MS0 predicts that the orthorhombic phosphorus pentabromide (001) surface (No. 57) (t_film = 8.4 Å) (remark: doubtful: it includes the strain energy of another functional's geometry) has a surface formation energy of 0.07 J/m².

PET-OMAD-S (machine-learned potential) predicts that ZrSi2 (P21/m) has an average volume per atom of 16.3 Å3/atom. In the lab, ZrSi2 (Cmcm) shows a volume of 16.79 Å³/atom (diffraction).

r2SCAN meta-GGA predicts that Cu substituting for Ag in Ba4AgIn (P4/mmm) (1 in 4) has a substitutional energy of 0.70 eV.

HSE06 hybrid DFT predicts that Ge substituting for Si (6-fold site) in BaSi4O9 (P-6c2) (1 in 8) (remark: doubtful: it includes the strain energy of another functional's geometry) has a substitutional energy of 3.13 eV.